Calculated properties

InGa$_{2}$Hf$_{3}$Se$_{9}$ in P$\bar{3}$1m
functional: DFT-HSE06
theoretical energy band gap: 1.02 eV

InAl$_{2}$As$_{3}$ in Cmc2$_{1}$
functional: DFT-HSE06
theoretical energy band gap: 2.01 eV

delafossite CuGaO2 in R-3m
functional: DD-r2SCANH with spin-orbit coupling
theoretical energy band gap: 2.83 eV
experimental value: band gap 2.55 eV (powder, optical absorption)

copper(II) fluoride (CuF$_{2}$) in Cmc2$_{1}$
functional: HSE06+D3
theoretical energy band gap: 4.92 eV

Cs$_{5}$Ba$_{4}$Nb$_{4}$O$_{16}$ in Cmcm
functional: DFT-HSE06
theoretical energy band gap: 0.00 eV

Lu$_{15}$CoTi$_{8}$O$_{40}$ in P1, ISPIN = 1
functional: r2SCANh
theoretical energy band gap: 3.23 eV

GaGe$_{3}$As$_{4}$ in P4$_{3}$32
functional: DFT-HSE06
theoretical energy band gap: 1.28 eV

CsCuZnHfS$_{4}$ in Ama2
functional: DFT-HSE06
theoretical energy band gap: 3.28 eV

Ca$_{4}$Ge$_{2}$S$_{3}$ in P6$_{3}$/mmc
functional: DFT-HSE06
theoretical energy band gap: 1.23 eV

NbCu$_{3}$Po$_{4}$ in P$\bar{4}$3m
functional: DFT-HSE06
theoretical energy band gap: 1.15 eV

GaSi$_{3}$Se in R3m
functional: HSE06+D3
theoretical energy band gap: 1.27 eV

V17B36 in P6/mmm, no spin
functional: DFT-r2SCAN
theoretical energy band gap: 0.00 eV

YAgHfTe$_{4}$ in P2/m
functional: r2SCAN+rVV10
theoretical energy band gap: 0.42 eV

GaNb7O12 in P1
functional: DFT-HSE06
theoretical energy band gap: 0.00 eV

BiAlSn$_{2}$O$_{8}$ in Immm
functional: DFT-HSE06
theoretical energy band gap: 1.65 eV

Hf$_{2}$Bi in I4/mmm
functional: DFT-r2SCAN
theoretical energy band gap: 0.00 eV

NaSnOF$_{3}$ in P2$_{1}$/c
functional: DFT-HSE06
theoretical energy band gap: 4.55 eV

KAg23Ni7InF48 in P1
functional: r2SCAN+U
theoretical energy band gap: 0.11 eV

1T-tantalum diselenide
functional: DFT-r2SCAN
theoretical energy band gap: 0.00 eV
experimental value: TaSe2 (2H, P63/mmc): band gap 0 eV (a metal, no gap)

Lu$_{3}$TaV$_{7}$SiO$_{24}$ in P1
functional: DFT-HSE06
theoretical energy band gap: 2.37 eV

Tm$_{2}$Ni$_{12}$As$_{7}$ in P$\bar{6}$
functional: DFT-r2SCAN
remark: 4f levels left out
theoretical energy band gap: 0.00 eV

Li7BiSe2 in I4/mmm
functional: DFT-HSE06
theoretical energy band gap: 1.04 eV

Pb$_{8}$Fe$_{2}$O$_{11}$ in P4/nnc
functional: DFT-HSE06
theoretical energy band gap: 2.63 eV

K$_{3}$MoO$_{4}$(OH) in Pnma
functional: DFT-HSE06
theoretical energy band gap: 5.19 eV